First-principles data

r2SCAN run on La2Co4InGa3 (space group #115) finished: unit-cell parameter a = 4.206 Å, cell parameter along the c axis = 10.01 Å, D_calc = 7.852 g/cc, mean distance to the closest neighbouring atom = 2.578 Å, shortest La nearest-neighbour distance = 3.133 Å, longest La–neighbour distance in the first coordination sphere = 3.457 Å
r2SCAN run on Cr3S4 (space group #148), at 4 GPa finished: unit-cell parameter a = 8.640 Å, cell parameter along the c axis = 10.01 Å, D_calc = 4.378 g/cc, mean distance to the closest neighbouring atom = 2.253 Å, shortest Cr nearest-neighbour distance = 2.252 Å, longest Cr–neighbour distance in the first coordination sphere = 2.907 Å; vs experiment: Cr3S4 (C2/m) at ambient pressure: density 4.16 g/cm³
HSE06+D3 run on C7H8S (space group P21), at 2 GPa finished: unit-cell parameter a = 5.345 Å, cell parameter along the b axis = 4.726 Å, cell parameter along the c axis = 11.67 Å, D_calc = 1.409 g/cc, mean distance to the closest neighbouring atom = 1.135 Å, shortest H nearest-neighbour distance = 1.078 Å
r²SCAN+D3(BJ) run on C16H14IN3S2 (space group P1) finished: unit-cell parameter a = 4.017 Å, cell parameter along the b axis = 7.756 Å, cell parameter along the c axis = 13.10 Å, D_calc = 1.812 g/cc, mean distance to the closest neighbouring atom = 1.219 Å, shortest H nearest-neighbour distance = 1.074 Å
r2SCAN run on uranium boron carbide (UBC) (space group #63), +2.4% biaxial strain in the (001) plane finished: unit-cell parameter a = 3.706 Å, cell parameter along the b axis = 12.20 Å, cell parameter along the c axis = 3.228 Å, D_calc = 11.87 g/cc, mean distance to the closest neighbouring atom = 1.860 Å, shortest B nearest-neighbour distance = 1.592 Å; vs experiment: UBC (Cmcm): a = 3.59, b = 11.978, c = 3.347 Å (X-ray diffraction, on the paper's own axes)
r²SCAN+rVV10 run on ZrWS3Se (space group Pm), +3% uniaxial strain along [001] finished: unit-cell parameter a = 5.947 Å, cell parameter along the b axis = 3.424 Å, cell parameter along the c axis = 6.182 Å, D_calc = 5.940 g/cc, mean distance to the closest neighbouring atom = 2.482 Å, shortest W nearest-neighbour distance = 2.439 Å
HSE06+D3 run on carbon dioxide-III (space group #64), +0.75% biaxial strain in the (010) plane finished: unit-cell parameter a = 5.622 Å, cell parameter along the b axis = 4.946 Å, cell parameter along the c axis = 6.612 Å, D_calc = 1.590 g/cc, mean distance to the closest neighbouring atom = 1.162 Å, shortest C nearest-neighbour distance = 1.162 Å; vs experiment: unstrained CO2 (dry ice, Pa-3): density 1560 kg/m³
r²SCAN+D3(BJ) run on Hf4TiS5Se5 (space group #156) finished: unit-cell parameter a = 3.654 Å, cell parameter along the c axis = 30.04 Å, D_calc = 6.296 g/cc, mean distance to the closest neighbouring atom = 2.568 Å, shortest Se nearest-neighbour distance = 2.601 Å, longest Se–neighbour distance in the first coordination sphere = 2.659 Å